Calculated properties

Compound & Space group & observed & Theory & Remark & Formation energy [eV per atom] \\
\hline
AgCuAl$_2$ & P4/mmm & - & PET-OMat-S (machine-learned potential) & - & -0.06 \\
Ti2CuAg & P4/mmm & - & PBE & - & 0.01 \\
PbAlGeH & P3m1 & - & PET-OMAD-S (machine-learned potential) & - & 0.14 \\
NbWCo$_6$ & P$\bar{6}$m2 & - & WC & - & -0.18 \\
InGa$_3$P$_4$ & P$\bar{4}$m2 & - & rSCAN & doubtful: it includes the strain energy of another functional's geometry & -0.46 \\
zircon-type yttrium orthophosphate & - & - & PBE & doubtful: it includes the strain energy of another functional's geometry & -2.95 \\
TiTaW2 & P4mm & - & r2SCAN & - & 0.00 \\
MgAlSi & P4/nmm & - & PBE & - & -0.02 \\
Al$_4$P$_3$As & P$\bar{4}$m2 & - & PET-MAD-S 1.6 (machine-learned potential) & - & -0.70 \\
GaBP$_2$ & R3m & - & PBE & doubtful: it includes the strain energy of another functional's geometry & -0.14 \\
TiGa3 & P4/mmm & - & MACE-MPA-0 (machine-learned potential) & - & -0.17 \\
silicon dioxide & Cc & formation enthalpy -907.4 kJ/mol (298.15 K, assessed thermochemical data) & PBE & doubtful: it includes the strain energy of another functional's geometry & -2.68 \\
Mo2ZrTiN4 & P4mm & - & SevenNet-l3i5 (machine-learned potential) & - & -0.90 \\
C15 CaPd$_2$ & - & - & revPBE & - & -0.68 \\
Sn$_3$Si$_5$ & P$\bar{4}$m2 & - & PET-OMAD-S (machine-learned potential) & - & 0.14 \\
YAlN$_2$ & P3m1 & - & LDA & - & -1.53 \\
YAg$_2$Sn & Fm$\bar{3}$m & - & PBEsol & - & -0.42 \\
TaMoC$_2$ & P$\bar{6}$m2 & - & SevenNet-l3i5 (machine-learned potential) & - & -0.14 \\
InAlNSb & R3m & - & PBE+D3(BJ) & - & 0.01 \\
RuIrCuAl & P4mm & - & PBEsol & - & -0.17 \\
Ti$_2$CuGa & P4/mmm & - & PET-OMAD-S (machine-learned potential) & - & -0.29 \\
TaWMo$_2$ & Fm$\bar{3}$m & - & r2SCAN & - & -0.14 \\
WVC2 & R3m & - & MACE-MPA-0 (machine-learned potential) & - & 0.17 \\
A15 Ta$_3$Si & Pm$\bar{3}$n & Ta3Si (P42/n): formation enthalpy -154 kJ/mol (298 K) & PBEsol & - & -0.30 \\
niobium(IV) carbide & Cmcm & NbC (face-centred cubic, Fm-3m): formation enthalpy -140.6 kJ/mol & RPBE & - & -0.29 \\
P-Ti$_3$AlC & - & - & PBEsol & - & -0.65 \\
TaRhCoAl & P4mm & - & PBEsol & - & -0.60 \\
Ca$_3$Pb & Pm$\bar{3}$m & - & r2SCAN & doubtful: it includes the strain energy of another functional's geometry & -0.48 \\
wurtzite cadmium(II) selenide & - & formation enthalpy -139 kJ/mol (α, 298.15 K, from vapour pressure at 813-1013 K, Knudsen effusion) & PBE+D3 & - & -0.62 \\
TaNbC$_2$ & P$\bar{6}$m2 & - & PBEsol & - & -0.45 \\
HfWCN & P3m1 & - & r2SCAN+D3(BJ)-ATM & - & -0.72 \\
CdMgS$_2$ & R3m & - & PBEsol & - & -1.02 \\